First-principles data

| Formula | Space group | Case | Functional | Result | experimental value |
|---|---|---|---|---|---|
| orthorhombic SrAg2Hg | #63 | - | PBE | lattice parameter a 4.872 angstrom; b-axis length 11.21 angstrom; c lattice constant 7.434 angstrom; mass per unit volume 8.248 g cm⁻³; mean nearest-neighbour distance 2.986 angstrom; shortest Sr nearest-neighbour distance 3.330 angstrom | - |
| hexagonal ZrN | #194 | - | PBEsol | lattice parameter a 3.163 angstrom; c lattice constant 5.437 angstrom; mass per unit volume 7.418 g cm⁻³; mean nearest-neighbour distance 2.277 angstrom; shortest N nearest-neighbour distance 2.277 angstrom; distance from N to its farthest first-shell neighbor 2.277 angstrom | ZrN (B1, Fm-3m): density 7.3 g/cm³ (X-ray) |
| orthorhombic SnBr2 | #62 | - | rev-vdW-DF2 | lattice parameter a 8.470 angstrom; b-axis length 4.200 angstrom; c lattice constant 10.45 angstrom; mass per unit volume 4.976 g cm⁻³; mean nearest-neighbour distance 2.869 angstrom; shortest Br nearest-neighbour distance 2.845 angstrom | a = 8.394, b = 4.237, c = 10.525 Å (X-ray powder diffraction, on the paper's own axes), density 4.923 g/cm³ |
| trigonal ordered Ta1.5Nb0.5CN | #156 | uniaxial strain ∥ [0001]: +2% | PBE | lattice parameter a 3.240 angstrom; c lattice constant 12.05 angstrom; mass per unit volume 10.43 g cm⁻³; mean nearest-neighbour distance 2.059 angstrom; shortest Ta nearest-neighbour distance 2.048 angstrom; distance from Ta to its farthest first-shell neighbor 2.115 angstrom | - |
| delta-GaSe | #186 | - | PBE+D3(BJ) | lattice parameter a 3.771 angstrom; c lattice constant 31.76 angstrom; mass per unit volume 5.051 g cm⁻³; mean nearest-neighbour distance 2.460 angstrom; shortest interatomic distance involving Ga 2.443 angstrom | a = 3.755, c = 31.99 Å (δ, single crystal, X-ray diffraction); GaSe (hexagonal, P63/mmc): density 5.03 g/cm³ |
| rhombohedral Pb7S4Se3 | #166 | ordered, space group R-3m, 29% unlike pairs | PBEsol | lattice parameter a 4.230 angstrom; c lattice constant 72.52 angstrom; mass per unit volume 8.050 g cm⁻³; mean nearest-neighbour distance 2.979 angstrom | - |
| tetragonal PbSn4Se5 | #139 | - | r2SCAN | lattice parameter a 4.278 angstrom; c lattice constant 30.26 angstrom; mass per unit volume 6.458 g cm⁻³; mean nearest-neighbour distance 2.985 angstrom | - |
| PtSe2 | - | sheet | PBEsol | lattice parameter a 3.700 angstrom; mean nearest-neighbour distance 2.499 angstrom; height difference Δz between the highest and lowest atoms 2.592 angstrom | - |
| orthorhombic LuMnSi | #62 | - | PBE | lattice parameter a 6.792 angstrom; b-axis length 4.027 angstrom; c lattice constant 7.622 angstrom | a = 6.825, b = 3.97, c = 7.84 Å (polycrystal, 295 K, powder X-ray diffraction, on the paper's own axes) |
| hexagonal Sr3ReH7 | #194 | uniaxial strain ∥ [0001]: -3% | PBEsol | lattice parameter a 5.476 angstrom; c lattice constant 12.51 angstrom; mass per unit volume 4.663 g cm⁻³; mean nearest-neighbour distance 2.012 angstrom; shortest H nearest-neighbour distance 1.790 angstrom; distance from H to its farthest first-shell neighbor 2.355 angstrom | - |
| rutile GeO2 | P42/mnm | at 4 GPa | LDA | lattice parameter a 4.356 angstrom; c lattice constant 2.864 angstrom; mass per unit volume 6.395 g cm⁻³; mean nearest-neighbour distance 1.868 angstrom; shortest O nearest-neighbour distance 1.868 angstrom; distance from O to its farthest first-shell neighbor 1.880 angstrom | GeO2 (P42/mnm) at ambient pressure: a = 4.396 Å (298 K, X-ray powder diffraction); GeO2 (tetragonal, P42/mnm) at ambient pressure: density 6.239 g/cm³ (298 K) |
| trigonal Mn3Co6Ga2Ge | #164 | - | PBE | lattice parameter a 4.044 angstrom; c lattice constant 9.906 angstrom; mass per unit volume 8.644 g cm⁻³; mean nearest-neighbour distance 2.460 angstrom; shortest Ge nearest-neighbour distance 2.450 angstrom; distance from Ge to its farthest first-shell neighbor 2.468 angstrom | - |
| 6H-ZnSe | - | - | PBEsol | lattice parameter a 3.979 angstrom; c lattice constant 19.53 angstrom; mass per unit volume 5.370 g cm⁻³; mean nearest-neighbour distance 2.437 angstrom; shortest Se nearest-neighbour distance 2.436 angstrom; distance from Se to its farthest first-shell neighbor 2.443 angstrom | ZnSe (cubic, F-43m): density 5.266 g/cm³ (300 K) |
| hexagonal MnVN2Br2 | #187 | -0.75% biaxial strain parallel to (0001) | rev-vdW-DF2 | lattice parameter a 3.290 angstrom; c lattice constant 10.88 angstrom; mass per unit volume 4.779 g cm⁻³; mean nearest-neighbour distance 2.128 angstrom; shortest Br nearest-neighbour distance 2.600 angstrom; distance from Br to its farthest first-shell neighbor 2.600 angstrom | - |
| monoclinic Y3ScSi6N8O6 | #8 | uniaxial strain ∥ [100]: -0.5% | PBEsol | lattice parameter a 10.57 angstrom; b-axis length 10.72 angstrom; c lattice constant 4.848 angstrom; mass per unit volume 4.159 g cm⁻³; mean nearest-neighbour distance 1.782 angstrom; shortest Y nearest-neighbour distance 2.325 angstrom | - |
| monoclinic BaMnAsCl | #8 | +3.6% biaxial strain parallel to (001) | rev-vdW-DF2 | lattice parameter a 7.718 angstrom; b-axis length 4.557 angstrom; c lattice constant 6.834 angstrom; mass per unit volume 4.182 g cm⁻³; mean nearest-neighbour distance 2.672 angstrom; shortest As nearest-neighbour distance 2.621 angstrom | - |
| rhombohedral ordered AlP0.5Sb0.5 | #160 | at a pressure of 2 GPa | PBE | lattice parameter a 4.096 angstrom; c lattice constant 20.20 angstrom; mass per unit volume 3.508 g cm⁻³; mean nearest-neighbour distance 2.445 angstrom; shortest Sb nearest-neighbour distance 2.584 angstrom; distance from Sb to its farthest first-shell neighbor 2.649 angstrom | - |
| orthorhombic LaLuCr2O6 | #26 | - | PBE+U | lattice parameter a 7.761 angstrom; b-axis length 5.369 angstrom; c lattice constant 5.590 angstrom | - |
| hexagonal KCo2Hg9 | #191 | uniaxial strain ∥ [1-100]: -1% | PBE | lattice parameter a 9.036 angstrom; c lattice constant 4.232 angstrom; mass per unit volume 10.80 g cm⁻³; mean nearest-neighbour distance 2.870 angstrom; shortest Co nearest-neighbour distance 2.617 angstrom; distance from Co to its farthest first-shell neighbor 2.932 angstrom | - |
| GaAlN2 | Pm | +1.5% biaxial strain in the (100) plane | PBEsol | lattice parameter a 5.033 angstrom; b-axis length 2.969 angstrom; c lattice constant 7.276 angstrom; mass per unit volume 5.714 g cm⁻³; mean nearest-neighbour distance 2.050 angstrom; shortest Ga nearest-neighbour distance 2.068 angstrom | - |
| tetragonal Mo3Ni5B2 | #127 | - | PBE | lattice parameter a 9.131 angstrom; c lattice constant 2.688 angstrom | - |
| InGa2Al2As5 | R3m | - | PBEsol | lattice parameter a 4.067 angstrom; c lattice constant 49.93 angstrom; mass per unit volume 4.756 g cm⁻³; mean nearest-neighbour distance 2.468 angstrom | - |
| Ag2Ti8CrO19 | C2/m | - | PBE+U | lattice parameter a 12.28 angstrom; b-axis length 3.795 angstrom; c lattice constant 16.01 angstrom; lattice angle β of the conventional cell 103.7 ° | - |
| trigonal In6Sb5N | #157 | -3.6% biaxial strain parallel to (0001) | r2SCAN | lattice parameter a 7.399 angstrom; c lattice constant 7.416 angstrom; mass per unit volume 6.196 g cm⁻³; mean nearest-neighbour distance 2.515 angstrom; shortest N nearest-neighbour distance 2.175 angstrom; distance from N to its farthest first-shell neighbor 2.190 angstrom | - |